How well do first-principles methods describe RbCoC4O4 (C2/c)?

Volume. Calculations give 19.05 Å³/atom with r²SCAN. Measurements give 19.09 Å³/atom (diffraction).